{"formula": "In₄PAsSb₂", "sg": "R3m", "case": "(0001) in-plane biaxial strain of +2%", "xc": "PBE", "E(ε) − E(0) [meV/atom]": 6.883, "mean in-plane stress σ∥ (positive = tensile) [GPa]": 1.640}
{"formula": "Co₄GeP", "sg": "P6̄m2", "xc": "PBE", "remark": "doubtful", "N(E) within ~0.2 eV of EF [states/eV per atom]": 0.883}
{"formula": "ordered Ge₀.₆₂₅Si₀.₃₇₅", "sg": "P3m1", "xc": "LDA", "remark": "without LO-TO splitting", "highest phonon wavenumber at q = 0 (without LO–TO splitting) [1/cm]": 409}
{"formula": "SiGe5P8", "sg": "Pm", "xc": "PBEsol", "cell volume per atom [Å^3/atom]": 22}
{"formula": "TaWCr2P4", "sg": "Amm2", "case": "+6.75% shear strain between [100] and [010]", "xc": "PET-OMat-S (machine-learned potential)", "E(ε) − E(0) [meV/atom]": 32.91, "shearing stress (τ) [GPa]": 11.06}
{"formula": "ordered GaTe₀.₅Se₀.₅", "case": "nanosheet, uniaxial ε = +3% along the shortest lattice translation", "xc": "PET-OMat-S+D3(BJ) (machine-learned potential)", "E(ε) − E(0) [meV/atom]": 5.440, "uniaxial stress (tension positive) [N/m]": 1.679}
{"formula": "ordered In₀.₇₅Ga₀.₂₅Te", "sg": "P3m1", "case": "(0001) in-plane biaxial strain of +2%", "xc": "PBE+D3(BJ)", "perpendicular strain ε⊥ along the (0001) normal [%]": -1.317}
{"formula": "ReMoTe₄", "case": "nanosheet", "xc": "PBEsol", "workfunction [eV]": 4.4}
{"formula": "fergusonite YNbO₄", "sg": "C2/c", "xc": "HSE06@PBE", "theoretical Eg (direct) [eV]": 5.755, "lab value": "band gap 4.56 eV (monoclinic fergusonite, powder, 300 K, diffuse reflectance)"}
{"formula": "AlOI", "sg": "Pmmn", "xc": "PBE+D3(BJ)", "ε(0)": 12}
{"formula": "Al5Co2MnPtIr", "sg": "Pm", "xc": "PET-OMat-S (machine-learned potential)", "ΔHf [eV per atom]": -0.7}
{"formula": "Zr₂TiNiSi₄", "sg": "Pm", "case": "(010) in-plane biaxial strain of -2%", "xc": "PBEsol", "N(E) within ~0.2 eV of EF [states/eV per atom]": 0.532, "E(ε) − E(0) [meV/atom]": 9.116, "mean in-plane stress σ∥ (positive = tensile) [GPa]": -4.497}